DFT results

Within GGA-PBEsol, CdZnIn4O8 (space group F-43m) is found to have an average volume per atom of 13 Å^3/atom.
Within GGA-PBE, Nb3Mo3CN5 (space group P3m1) is found to have an average volume per atom of 11 Å^3/atom.
Within r²SCAN, LiAgB2 (space group P-6m2) (at 6 GPa) is found to have an average volume per atom of 11 Å^3/atom.
Y2Ni3PCl (space group R3m) was studied in GGA-PBE, where its average volume per atom equals 18 Å^3/atom.
Within MACE-MPA-0 (machine-learned potential), wurtzite SiGe is found to have an average volume per atom of 22 Å^3/atom.
Within GGA-PBEsol, AuCu3-type ScGa3 is found to have an average volume per atom of 17 Å^3/atom. Experiment gives it a volume of 17.17 Å³/atom (diffraction).
Within GGA-PBEsol, MgSnSe2 (space group Pmn2_1) (remark: doubtful: the cell's symmetry or starting geometry may have kept it from a lower structure) is found to have an average volume per atom of 29 Å^3/atom.
Ti2N (space group R-3m) was studied in PET-MAD-S 1.6 (machine-learned potential), where its average volume per atom equals 12 Å^3/atom. Measurements on Ti2N (I41/amd) find a volume of 12.58 Å³/atom (diffraction).